Calculated properties

rhombohedral perovskite lanthanum gallate was studied in SevenNet-0 (machine-learned potential), where its V/N equals 12.2 A^3/atom. When it is measured, the volume is 11.91 Å³/atom (diffraction).
Within HSE06, Sr4TaSbN2O6 (Amm2, no. 38) is found to have a V/N of 14.7 A^3/atom.
MnFe3CoNi (P4mm, no. 99) was studied in PBEsol (remark: doubtful), where its V/N equals 10.5 A^3/atom.
Within PET-OMat-S (machine-learned potential), Ag4Ga4TeSSe6 (P1, no. 1) is found to have a V/N of 26.6 A^3/atom.